Formula  Symmetry  System  Functional  Remark  Volume [Å³/atom]  lab value
Ge8SiC7  P3m1  +0.8% biaxial strain in the (0001) plane  GFN1-xTB (tight binding)  doubtful: it relaxed to a cell whose proportions differ from the given one's by over 8%  14.5  -
Nb2Si3C5  No. 119  -  SevenNet-l3i5 (machine-learned potential)  -  12.0  -
Fe2K6O5  No. 8  uniaxial strain ε = -0.8% along [001]  DFT (r2SCAN)  -  19.8  -
ordered HgSe0.75Te0.25  No. 160  (0001) biaxial strain, ε = -1%  CHGNet 0.3.0 (machine-learned potential)  -  32.2  -
AlRhPu  No. 189  -  DFT (r2SCAN)  not the ground state  19.1  -
UCo4Sn  F-43m  -  PET-OMat-S (machine-learned potential)  -  14.1  -
hexagonal FeGe  P6/mmm  -  DFT-PBEsol  -  13.8  FeGe (P213): volume = 12.89 Å³/atom (diffraction)
Ga2CuPtSr  No. 129  (001) biaxial strain, ε = +1.5%  PET-MAD-S 1.6 (machine-learned potential)  -  19.6  -
VNb10  No. 12  -  DFT (r2SCAN)  -  17.6  -
Cd2BiCl  R3m  -  PET-OMAD-S (machine-learned potential)  -  34.0  -
Fe2Co7Pt3  Cm  -2% biaxial strain in the (001) plane  DFT-PBEsol  -  11.6  -
Mo3NbCN3  No. 156  (0001) biaxial strain, ε = +1.6%  SevenNet-0 (machine-learned potential)  -  10.9  -
L21 Ir2MnSi  -  -  SevenNet-0 (machine-learned potential)  -  13.5  -
Mo4ZrHfO16  No. 5  external pressure of 10 GPa  SevenNet-0 (machine-learned potential)  -  12.3  -
ZnPtVLi  No. 216  -  TM  -  13.2  -
TaCo8  I4/mmm  -  DFT-PBEsol  -  11.0  -
MoV3C4  No. 139  -  r2SCAN+SOC  -  9.3  -
ZnNaCs2F6  No. 225  -  DFT-PBEsol  -  16.4  -
Co6MoTi  No. 187  external pressure of 4 GPa  DFT (r2SCAN)  -  11.0  -
Ga2Ti6S  No. 225  -  HISS+SOC  -  16.4  -
Zn5HgSTe3Se2  No. 6  -  PET-OMat-S (machine-learned potential)  -  27.0  -
V4Co4SiGe3  P-43m  -  DFT-PBEsol  -  13.3  -
Ni2In-type SrF2  No. 194  external pressure of 6 GPa  DFT-PBEsol  -  12.9  SrF2 (Fm-3m) at ambient pressure: volume = 15.54 Å³/atom (diffraction)
Ni4Co5Al  No. 156  -  DFT-PBEsol  -  10.7  -